{"compound": "aluminum monoxycarbide", "space_group": "P-4m2, tetragonal", "method": "DD-r2SCANH", "calculated band-gap energy [eV]": 2.52}
{"compound": "BS", "space_group": "Fmm2", "system": "on the lattice of BSe", "method": "r2SCAN+D3(BJ)", "calculated band-gap energy [eV]": 1.83, "experiment": "unstrained BS (rhombohedral layered r-BS, R-3m): band gap = 3.1 eV (powder, 300 K, UV-visible absorption spectroscopy)"}
{"compound": "Al2Se5", "space_group": "C2/m, monoclinic", "method": "r2SCAN+rVV10", "calculated band-gap energy [eV]": 1.52}
{"compound": "YLiS2", "space_group": "P4/mmm, tetragonal", "method": "hybrid DFT (HSE06)", "calculated band-gap energy [eV]": 1.27}
{"compound": "AuCu4Ag", "space_group": "F-43m", "system": "on the lattice of AuCu4In", "method": "DFT (r2SCAN)", "calculated band-gap energy [eV]": 0.00}
{"compound": "MoWTa2P4", "space_group": "P3m1, trigonal", "method": "SCAN", "calculated band-gap energy [eV]": 0.00}
{"compound": "Bi2Sb2S3Se3", "space_group": "R3m", "method": "HSE06+D3(BJ)", "calculated band-gap energy [eV]": 0.72}
{"compound": "LaCaNaF6", "space_group": "P3, trigonal", "system": "biaxially strained by -1% in the (0001) plane", "method": "DD-RSH-CAM", "calculated band-gap energy [eV]": 13.52}
{"compound": "PdLaSi", "space_group": "P-6m2, hexagonal", "system": "uniaxial [1-100] strain of -1.2%", "method": "vdW-DF-cx", "remark": "doubtful: it relaxed to a cell whose proportions differ from the given one's by over 8%", "calculated band-gap energy [eV]": 0.00}
{"compound": "WMo3Te8", "space_group": "P-6m2, hexagonal", "method": "hybrid DFT (HSE06)", "calculated band-gap energy [eV]": 1.41}
{"compound": "MoW3S4O4", "space_group": "Pm, monoclinic", "system": "uniaxial [100] strain of -3%, laterally clamped", "method": "BEEF-vdW", "calculated band-gap energy [eV]": 1.11}
{"compound": "Y2AsSe", "space_group": "Pmmn", "system": "on the lattice of La2AsSe", "method": "DFT (r2SCAN)", "calculated band-gap energy [eV]": 0.00}